We ran r2SCAN+U+rVV10 on Co1 O6 P2 [C2/c] and found that its formation energy per atom is -2.20 eV atom⁻¹.
We ran vdW-DF3-opt2 on O1 Sc2 Sn2 Sr2 [I4/mmm] and found that its V/N is 24.7 Å3/atom.
When InSiTe3 [P-31m] is calculated with r2SCAN+rVV10, the formation energy per atom is -0.29 eV atom⁻¹.
We ran revTPSS on Ga3 Nb5 [I4/mcm] and found that its formation energy per atom is -0.42 eV atom⁻¹. Experiment gives it a formation enthalpy of -212 kJ/mol (powder, high-temperature direct synthesis calorimetry).
We ran DFT-r2SCAN on interstitial Se in Hf3ZrN4 [P63/mmc] (remark: with one N atom pushed out of its site, with the framework broken) and found that its binding energy of an extra selenium atom to the host lattice is -6.88 eV.
When Ge1 La1 O6 Sb1 [P312] is calculated with DFT-HSE06, the calculated E<sub>gap</sub> is 5.52 eV.
We ran DFT-HSE06 on Ge64 Ni1 [R-3m] and found that its calculated E<sub>gap</sub> is 0.49 eV.
When Cd1 Cu2 Se1 Sn1 Te3 [Cm] is calculated with a search for surface states (r2SCAN) (remark: a narrow gap among heavy atoms, without spin-orbit coupling), the semilocal-DFT surface bandgap is 0.11 eV.
We ran DFT-r2SCAN on the (-112) face of Ag7 La8 Na1 O16 [P-1] and found that its surface energy is 0.57 J/m².
We ran DFT-HSE06 on Cd1 Cu1 Ga1 S3 [Cm] and found that its calculated smallest valence-to-conduction band separation at the same k-point is 1.42 eV.
We ran r2SCAN, against HSE06's band edges on interstitial Cl in tetragonal SrHfO3 [I4/mcm] and found that its donor level below the CBM is 3.92 eV, its acceptor level above the VBM is 1.84 eV and its deepest defect level measured from the nearest band edge is 1.84 eV.
We ran r2SCAN0 on Sr16SnSi7O32 [P1] and found that its V/N is 14.1 Å3/atom.